Calculations on As1 Bi1 P1 Sb1 Sc4 (P2/m) with vdW-DF-cx yield a density of states within about 0.4 eV of the Fermi level of 0.303 states/eV per atom.
With DFT (PBEsol), we obtain for B6 Mn1 Ti2 (R-3m) a magnetic moment of 0.24 μB per atom.
Calculations on Al1 Ga1 Te3 (R3c) with DFT (r2SCAN) yield a volume of 27.4 Å³ per atom.
Calculations on Co1 Ir1 Nb1 (P63/mmc) (at 8 GPa) with PET-OMAD-S (machine-learned potential) yield a volume of 13.2 Å³ per atom.
Calculations on Al1 As2 Ga3 Sb2 (Amm2) with DFT-LDA yield a volume of 25.1 Å³ per atom.
Calculations on Hf3N4 (Fd-3m) with hybrid DFT (HSE06) yield a calculated smallest direct gap of 2.093 eV. Experimentally, Hf3N4 (I-43d) has a band gap of 1.8 eV (at an unstated temperature, by x-ray absorption and emission).
With PET-MAD-S 1.6 (machine-learned potential), we obtain for As1 Cd1 P1 Sn1 (I212121) a bulk modulus of 57 GPa.
Calculations on Ir6Al2B (Fm-3m) with rev-vdW-DF2 yield a density of states within about 0.2 eV of the Fermi level of 0.574 states/eV per atom.